{"formula": "TiSi₂O₆", "sg": "C222, No. 21", "xc": "PBE", "heat of formation [eV atom⁻¹]": -2.86}
{"formula": "AgInSn(0 1 0)", "sg": "Amm2, No. 38", "case": "5.2 Å thick", "xc": "PBE", "workfunction [eV]": 4.06}
{"formula": "Zr₃TiCo₄Sb₄", "sg": "P4̄3m, No. 215", "xc": "PET-OMat-S (machine-learned potential)", "bulk elastic modulus [GPa]": 133}
{"formula": "B1 MgSe", "xc": "SevenNet-0 (machine-learned potential)", "bulk elastic modulus [GPa]": 68, "observed": "bulk modulus 62.8 GPa (powder, energy-dispersive X-ray diffraction under pressure)"}
{"formula": "BaCu₂Ga(112̄0)", "sg": "R3̄m, No. 166", "case": "6.5 Å thick", "xc": "r2SCAN+D3(BJ)", "remark": "doubtful: it includes the strain energy of another functional's geometry", "surface energy σ [J/m²]": 1.03}
{"formula": "In4AlP4Sb", "sg": "Cm", "xc": "MACE-MPA-0 (machine-learned potential)", "lowest Γ-point phonon frequency excluding acoustic modes (imaginary reported as negative) [1/cm]": 46.96}
{"formula": "ZrNbO₄", "sg": "P4̄m2, No. 115", "case": "N_O center (next to 2 Nb), 1-in-16 replacement", "xc": "PW91", "remark": "doubtful", "N(E) within ~0.4 eV of E_F [states/eV per atom]": 0.409}
{"formula": "FeB₄", "sg": "Pnnm, No. 58", "xc": "PBE", "remark": "doubtful", "N(E) within ~0.4 eV of E_F [states/eV per atom]": 0.321}
{"formula": "Ta₂NbN₃", "sg": "P6̄2c, No. 190", "xc": "PET-MAD-S 1.6 (machine-learned potential)", "remark": "without LO-TO splitting", "top zone-centre optical mode [1/cm]": 687}
{"formula": "Mg₂GeSiO₆", "sg": "R3, No. 146", "case": "In_Ge center, 1-in-4 replacement", "xc": "LAK", "net μ_spin per cell [Bohr magnetons]": 1, "largest local magnetic moment (spin contribution) [Bohr magnetons]": 0.102}
{"formula": "ZrNBr", "sg": "R-3m", "xc": "LDA", "electron effective mass [mₑ]": 0.87}
{"formula": "MoGeSi(1 1 0)", "sg": "I4mm, No. 107", "case": "4.6 Å thick", "xc": "PBE", "workfunction [eV]": 4.27}
{"formula": "ScAlN₂(112̄0)", "sg": "R3̄m, No. 166", "case": "7.6 Å thick", "xc": "PBEsol", "surface energy σ [J/m²]": 2.94}
{"formula": "L1₁-ordered PtCu(112̄0)", "case": "9.6 Å thick", "xc": "PET-MAD-S 1.6 (machine-learned potential)", "surface energy σ [J/m²]": 2.18}
{"formula": "SnSi₂Ge₃(1 0 0)", "sg": "Pmn2₁, No. 31", "case": "6.1 Å thick hydrogen-passivated film", "xc": "r2SCAN", "slab thickness between the outermost non-H nuclei [angstrom]": 4.287, "minimum interatomic distance excluding H atoms [angstrom]": 2.383}
{"formula": "β-Sn₃N₄", "sg": "P6₃/m, No. 176", "case": "Ge_N center (site 2 of 2), 1-in-16 replacement", "xc": "PBE", "remark": "doubtful", "net μ_spin per cell [Bohr magnetons]": 0.323, "largest local magnetic moment (spin contribution) [Bohr magnetons]": 0.015}